First-principles data

PBE predicts that a sheet of WSSe [P-3m1] (4 layers) has a VBM depth below vacuum of 4.44 eV.
PBEsol gives Ni_Cr in a sheet of chromium(III) oxychloride (on 1 of 8 sublattice sites) (remark: doubtful) a workfunction of 5.88 eV.
r2SCAN predicts that 3R-MoSSe [R3m] has a theoretical lowest direct band-gap energy E_dir of 1.758 eV.
PBEsol gives KO3Br [R3m] a volume per atom of 16.8 Å³/atom. Experimentally, KO3Br (R3m) has a volume of 16.95 Å³/atom (diffraction).